| formula | space group | system | method | remark | result | experimental value |
|---|---|---|---|---|---|---|
| HfPtSi (hafnium platinum silicide) | F-43m | +3% [001] uniaxial strain | HSE06@PBE | - | calculated minimum direct band gap 2.595 eV | - |
| Cl2Cu3O4Sr2 | I4/mmm | - | DFT-PBEsol | - | magnetic moment 0.08 μ_B/atom | - |
| WMo3S8 (tungsten molybdenum sulfide) | P-6m2 | (0001) in-plane biaxial strain of -1% | HSE06@PBE | - | calculated minimum direct band gap 2.293 eV | - |
| FeCo3Pd2 | P3m1 | - | PET-OMat-S (machine-learned potential) | - | volume per atom 12.6 Å³ per atom | - |
| NbMo3 | Cmmm | - | DFT-r2SCAN | - | density ρ 9.767 g/cm³; mean NN distance 2.723 Å; lattice parameter a 3.184 Å; lattice parameter b 4.514 Å; cell length c 9.009 Å; avg. 1NN shell distance (Mo site) 2.897 Å | - |
| ScAl2InO6 (scandium aluminum indium oxide) | R3 | - | DFT-PBEsol | - | electron effective mass 0.41 m0 | - |
| GeN8Si5 | Pm | +3% equibiaxial strain in (001), other strain components zero | GFN1-xTB (tight binding) | - | electron effective mass 0.97 m0 | - |
| KYS2 (potassium yttrium sulfide) | R-3m | - | HSE06@PBE | - | calculated minimum direct band gap 4.177 eV | - |
| ReWMo2O12 (rhenium tungsten molybdenum oxide) | I4mm | +1.2% [001] uniaxial strain | SCAN | - | calculated VBM–CBM gap 0.00 eV | - |
| disilicon dinitride oxide | Cmc2_1 | (100) in-plane biaxial strain of +1% | DFT-PBEsol | - | lattice parameter a 8.892 Å; lattice parameter b 5.576 Å; cell length c 4.916 Å; density ρ 2.730 g/cm³; mean NN distance 1.673 Å; minimum first-shell distance around Si 1.632 Å | Si2N2O (Cmc21): a = 8.891, b = 5.478, c = 4.83 Å (diffraction, on the paper's own axes); unstrained Si2N2O (sinoite, Cmc21): density = 2.84 g/cm³ (calculated from X-ray cell) |
| SSeZn2 | P-4m2 | - | PET-MAD-S 1.6 (machine-learned potential) | - | energy relative to the R3m ordering -2.791 meV per atom | - |
| TiVCN | P4/mmm | +1% uniaxial strain along [001] | DFT-PBEsol | - | volume per atom 9.2 Å³ per atom | - |
| α′-Ag3In | Pm-3m | pressure: 10 GPa | DFT-PBE | - | Fermi velocity averaged over the Fermi surface 12.44 10⁵ m/s | - |
| Al3B4N7 | Cm | at 6 GPa | GLLB-SC | - | directionally averaged hole effective mass (harmonic mean) 1.277 m0 | - |
| ZrTi2N3 | I4/mmm | -1% biaxial strain in the (001) plane | LDA (VWN) | - | electronic density of states near the Fermi level (within about 0.2 eV) 0.377 states/eV per atom | - |
| PbZrO3 | Amm2 | -3% biaxial strain in the (001) plane, other dimensions held | DFT-PBE | doubtful | E_strain 29.89 meV per atom | - |
| PtPdSi (platinum palladium silicide) | F-43m | - | SevenNet-l3i5 (machine-learned potential) | - | enthalpy of formation -0.72 eV/atom | - |
| AsIn2P | Pmn2_1 | - | DFT-PBEsol | - | G_H 28.57 GPa; modulus of elasticity (Hill average) 73.99 GPa; Voigt-Reuss-Hill Poisson ratio ν_VRH 0.295; empirical-model Hv 4.314 GPa; longitudinal acoustic velocity (polycrystalline average) 4.344 km s⁻¹; speed of sound (shear waves, polycrystal) 2.343 km s⁻¹ | - |
| Cd2I3Sb3Si2 | Cm | - | DFT (LDA) | - | electronic density of states near the Fermi level (within about 0.2 eV) 0.357 states/eV per atom | - |
| TaVF (tantalum vanadium fluoride) | Cm | (001) in-plane biaxial strain of +3% | DFT (LDA) | - | first-shell V bond distance (max.) 2.203 Å; relative change in the (001) interplanar spacing -2.112 % | - |
| CaMgH4 | P21/m | -2.25% biaxial strain in the (010) plane, other dimensions held | HSE06@PBE | - | calculated VBM–CBM gap 3.29 eV | - |
| B19 PdTi | Pmma | +1.5% [010] uniaxial strain | PET-MAD-S 1.6 (machine-learned potential) | - | lowest zone-center optical phonon frequency (negative if imaginary) 81.75 1/cm | - |
| CdMnTe2 (cadmium manganese telluride) | Cm | - | DFT-PBEsol | - | electron effective mass 1.24 m0 | - |
| Pd5PtGe3 (palladium platinum germanide) | Amm2 | (001) in-plane biaxial strain of +3% | DFT-PBEsol | - | electronic density of states near the Fermi level (within about 0.2 eV) 0.239 states/eV per atom; E_strain 12.11 meV per atom; average in-plane stress (tensile positive) 4.137 GPa | - |